{"formula": "KSc2NbO6", "sg": "R3", "xc": "WC", "calculated direct band gap [eV]": 3.391}
{"formula": "monoclinic CuNCO", "sg": "Pm", "xc": "rev-vdW-DF2", "k (193 nm)": 1.494}
{"formula": "tetragonal TaPt2Al2Ge", "sg": "I4/mmm", "xc": "LDA", "DOS within ~0.4 eV of EF [states/eV per atom]": 0.424}
{"formula": "tetragonal La2Ru4GeSb3", "sg": "P-4m2", "xc": "revTPSS", "remark": "doubtful: it includes the strain energy of another functional's geometry", "formation energy per atom [eV/atom]": -0.54}
{"formula": "CTe2", "sg": "Pbcn", "xc": "r2SCAN+D3(BJ)", "remark": "without LO-TO splitting", "top zone-centre optical mode [cm^-1]": 1132}
{"formula": "triclinic Pb3SnS4", "sg": "P-1", "case": "C2/m ordering, 42% unlike pairs", "xc": "SOGGA", "volume per atom [A^3/atom]": 24.7}
{"formula": "orthorhombic Al4B3As7", "sg": "Imm2", "xc": "SCAN", "remark": "doubtful", "effective mass of electrons [m₀]": 0.30}
{"formula": "tetragonal Ni5AuIn2", "sg": "I4/mmm", "case": "with the lattice vectors of CoNi5In2", "xc": "HSE06", "remark": "doubtful: it relaxed to a cell whose proportions differ from the given one's by over 8%", "polycrystalline transverse sound velocity [km s⁻¹]": 1.959, "θD from the mean sound velocity [K]": 278.3}
{"formula": "orthorhombic SnGaCl5", "sg": "Immm", "xc": "PBEsol", "volume per atom [A^3/atom]": 27.5}
{"formula": "Mn2HgGa", "sg": "P4/mmm", "case": "on the lattice of Mn2ZnGa", "xc": "PBEsol", "DOS within ~0.2 eV of EF [states/eV per atom]": 0.429, "⟨vF⟩ [10⁵ m/s]": 3.650, "spin polarization P close to the Fermi level [%]": -35.48, "largest on-site spin moment [Bohr magnetons]": 2.490}
{"formula": "tetragonal Au3Cd4", "sg": "I4/mmm", "case": "with the lattice vectors of Au3Ag4", "xc": "HSE06", "calculated bandgap [eV]": 0.00}
{"formula": "tetragonal SrCaFe2O4", "sg": "I4/mmm", "xc": "PBEsol", "DOS within ~0.2 eV of EF [states/eV per atom]": 0.469, "spin polarization P close to the Fermi level [%]": -55.01, "largest on-site spin moment [Bohr magnetons]": 2.634}
{"formula": "MgTe", "sg": "Fm-3m", "xc": "HSE06+D3", "calculated direct band gap [eV]": 3.132, "expt.": "MgTe (F-43m): band gap = 3.5 eV (quoted in the Experimental column of Table 1)"}
{"formula": "monoclinic Ni2BiSbAs2", "sg": "P2_1", "xc": "LDA", "remark": "doubtful: it includes the strain energy of another functional's geometry", "formation energy per atom [eV/atom]": -0.07}
{"formula": "YbOCl", "sg": "R-3m", "case": "-3% uniaxial strain along [11-20], other dimensions held", "xc": "rev-vdW-DF2", "effective mass of electrons [m₀]": 1.22}
{"formula": "tetragonal Mn6GaGe", "sg": "P4/mmm", "xc": "rVV10", "remark": "not the ground state", "lowest Γ-point phonon frequency excluding acoustic modes (imaginary reported as negative) [cm^-1]": 127.5}